Computed values

At the PBEsol level, SnGe$_2$Te$_3$ (space group P1) (P1 order with 50% unlike pairs) shows a ρ$_{calc}$ of 6.495 g/cm³, a mean distance to the closest neighbouring atom of 2.884 Å, a lattice parameter a of 7.377 Å, a unit-cell parameter b of 7.397 Å and a unit-cell parameter c of 7.398 Å.

According to PBE, ordered Zr$_{0.5}$Ti$_{0.5}$Si$_2$ (space group Amm2) (+1% biaxial strain in the (001) plane, other dimensions held) has a mean distance to the closest neighbouring atom of 2.566 Å, a shortest Ti–neighbor distance in the first coordination shell of 2.648 Å and a maximum distance from Ti to its first-shell neighbors of 2.814 Å.

According to PET-MAD-S 1.6 (machine-learned potential), La$_5$Pb$_3$ (space group P6$_3$/mcm) (+1.2% biaxial strain in the (0001) plane) has a volume of 36 Å³ per atom.

At the MACE-MPA-0 (machine-learned potential) level, ordered Sn$_{0.25}$Ge$_{0.125}$Si$_{0.625}$ (space group Cm) (+1% uniaxial strain along [100]) shows an E$_{strained}$ − E$_{unstrained}$ of 0.658 meV atom⁻¹ and a longitudinal stress in uniaxial tension (+) or compression (−) of 0.875 GPa.

According to PBE+U, Sr$_2$Mn$_6$O$_{13}$ (space group C2/m) has a total magnetic moment per atom of 1.0 μ_B/atom.

According to PET-OMAD-S (machine-learned potential), BaAlGe (space group P-6m2) (+2.25% biaxial strain in the (0001) plane, other dimensions held) (remark: without LO-TO splitting) has a top zone-centre optical mode of 304 cm^-1.

According to PET-OMAD-S (machine-learned potential), KLiCu2Te2 (space group P-3m1) has a lowest ω$_{opt}$(Γ) (< 0 if imaginary) of 31.77 cm^-1.

According to PET-OMat-S (machine-learned potential), Pt$_2$CdSe$_3$ (space group P-3m1) has a volume of 22 Å³ per atom.

According to PET-OMat-S (machine-learned potential), Co$_3$Pd (space group Imm2) (-3.6% biaxial strain in the (010) plane) has an E$_{strained}$ − E$_{unstrained}$ of 34.68 meV atom⁻¹ and an avg. in-plane stress (+ = tension) of -11.88 GPa.

According to PET-OMAD-S (machine-learned potential), PtAu (space group R-3m) (-1.6% biaxial strain in the (0001) plane) has an E$_{strained}$ − E$_{unstrained}$ of 8.189 meV atom⁻¹ and an avg. in-plane stress (+ = tension) of -5.494 GPa.

According to PBE, B11 TiAg (space group P4/nmm) has an enthalpy of formation of -0.1 eV atom⁻¹. As measured, it has a formation enthalpy of -3.199 kJ/mol (powder, direct synthesis calorimetry).

At the PBE level, W$_4$GaS$_8$ (space group F-43m) (-0.75% biaxial strain in the (001) plane) shows an E$_{strained}$ − E$_{unstrained}$ of 1.121 meV atom⁻¹ and an avg. in-plane stress (+ = tension) of -1.290 GPa.

According to LDA, a sheet of Cu2WS2Se2 (-0.8% biaxial strain in its plane) has a reciprocal of the direction-averaged inverse hole effective mass of 0.493 m₀.

According to PBE, gamma′-Fe$_4$C (spins alternating (111) planes) has a total magnetic moment per atom of 0.0 μ_B/atom.

At the PBE level, ordered Hf$_{0.75}$Zr$_{0.25}$N (space group R-3m) (+3% biaxial strain in the (10-10) plane) shows an out-of-plane strain ε$_⊥$ for the (10-10) orientation of -2.036 %.

According to MS2, a sheet of MoSSe has a VBM depth below vacuum of 5.8 eV.